Calculated properties

Task: estimate the PBEsol+DMFT result for Y5CoHg4 in P4/mmm (at a pressure of 1 GPa).
Answer: computed electronic band gap 0.00 eV

Q: What does r²SCAN give for Cu4SnPbS4Se2 in Cm (using the Cu4PbGeS4Se2 cell parameters)?
A: The mean density of states in a window of roughly ±0.4 eV centred on E_F is 0.332 states/eV per atom.

Task: estimate the rigid-ion Morse (force field) result for Sr4Zr3O10 in I4/mmm (uniaxially strained by -1% along [110]).
Answer: total energy per atom referenced to zero strain 0.886 meV atom⁻¹ and longitudinal stress in uniaxial tension (+) or compression (−) -1.898 GPa

Task: estimate the GGA-PBEsol result for CoNi4Al5 in P3m1 (under biaxial strain of -3.6% in the (0001) plane).
Answer: lattice strain perpendicular to the (0001) planes 2.305 %

Task: estimate the GGA-PBEsol result for CaCoNiPb2 in P4_2/mmc.
Answer: optical reflectance for 589 nm light 49.95 %, n(589 nm) 2.920, absorption index k at 589 nm 2.823, n(193 nm) 1.028 and absorption index k at 193 nm 2.174

Task: estimate the PBEsol+D3(BJ) result for Cu3AsSe4 in Fmm2.
Answer: mean density of states in a window of roughly ±0.4 eV centred on E_F 0.417 states/eV per atom

Task: estimate the SevenNet-l3i5 (machine-learned potential) result for Mg3GaSn4 in Pmmm (under biaxial strain of +1% in the (001) plane).
Answer: average volume per atom 24.4 Å³ per atom

Q: What does rVV10 give for C8H6N2O2Se4 in P-1 (under biaxial strain of +0.8% in the (100) plane)?
A: The hole effective mass m_h* harmonically averaged over directions is 0.435 m₀, the total energy per atom referenced to zero strain is 0.043 meV atom⁻¹ and the direction-averaged in-plane stress σ_ip (positive for tension) is 0.082 GPa.

Task: estimate the GGA-PBEsol result for ordered Rb0.5K0.5PbBi in P3m1.
Answer: lowest zone-center optical phonon frequency (negative if imaginary) 23.53 cm⁻¹

Task: estimate the PET-OMAD-S (machine-learned potential) result for LaPdIn in P-6m2 (remark: doubtful: it relaxed to a cell whose proportions differ from the given one's by over 8%).
Answer: elastic stiffness c11 104.6 GPa, elastic stiffness c12 113.1 GPa, elastic stiffness c13 49.69 GPa, elastic stiffness c33 58.07 GPa and elastic stiffness c44 21.13 GPa

Task: estimate the GGA-PBEsol result for In5AsSb4 in R3m (+4.5% biaxial strain in the (0001) plane).
Answer: average volume per atom 35.4 Å³ per atom

Task: estimate the PET-OMAD-S (machine-learned potential) result for 33R-SiC (+2.4% equibiaxial strain in (10-10), other strain components zero).
Answer: total energy per atom referenced to zero strain 19.61 meV atom⁻¹ and direction-averaged in-plane stress σ_ip (positive for tension) 12.04 GPa

Q: What does r²SCAN+D3(BJ) give for ordered SnSSe0.25Te0.75 in P3m1 (+2% equibiaxial strain in (0001), other strain components zero)?
A: The computed electronic band gap is 0.00 eV.

Task: estimate the r²SCAN result for Fr3RbAu4 in Pmmm.
Answer: hole effective mass m_h* harmonically averaged over directions 0.237 m₀, modulus of rigidity (Hill average) 8.16 GPa, E_VRH 20.55 GPa, Poisson's ratio (Hill) 0.260 and speed of sound (longitudinal, polycrystalline) 1.759 km s⁻¹

Q: What does r²SCAN+rVV10 give for Pb3GeSe4 in C2/m?
A: The total-energy difference E − E(ordered Pm) is -5.083 meV atom⁻¹.

Task: estimate the HSE result for La3Al15Ti5O37 in Cc.
Answer: E_form -3.12 eV atom⁻¹

Q: What does HSE06+D3(BJ) give for C6H10O3 in P3_2 (at a pressure of 2 GPa)?
A: The computed lowest direct band-gap energy E_dir is 6.267 eV.

Task: estimate the MACE-MPA-0 (machine-learned potential) result for Hf6SiAs2 in P3 (remark: without LO-TO splitting).
Answer: highest phonon wavenumber at q = 0 (without LO–TO splitting) 378 cm⁻¹

Task: estimate the r²SCAN result for PtNi8 in I4/mmm (spin-unpolarized).
Answer: mean density of states in a window of roughly ±0.4 eV centred on E_F 2.152 states/eV per atom and energy with respect to the ferromagnetically initialized state 124.2 meV per Ni atom

Experiment gives BaZn2P2 (I4/mmm) a volume of 21.37 Å³/atom (diffraction).
Q: What does vdW-DF-C09 give for BaZn2P2 in P-3m1?
A: The average volume per atom is 21.7 Å³ per atom.

Q: What does PET-OMat-S (machine-learned potential) give for ordered ZrVSi0.5Ge0.5 in I4mm?
A: The lowest zone-center optical phonon frequency (negative if imaginary) is 132.1 cm⁻¹.

Q: What does rev-vdW-DF2 give for TiV2S6 in P-31m?
A: The mean density of states in a window of roughly ±0.2 eV centred on E_F is 0.598 states/eV per atom, the spin polarization ratio near the Fermi energy is 14.51 % and the maximum local spin moment is 0.513 Bohr magnetons.

Task: estimate the rVV10 result for AuSnBi in R-3m.
Answer: E_form -0.07 eV atom⁻¹

When C18H10Cl2N2O4 (P21/c) is measured, the volume is 10.73 Å³/atom (305 K, diffraction).
Task: estimate the SCAN+rVV10 result for C18H10Cl2N2O4 in P2_1/c.
Answer: average volume per atom 9.6 Å³ per atom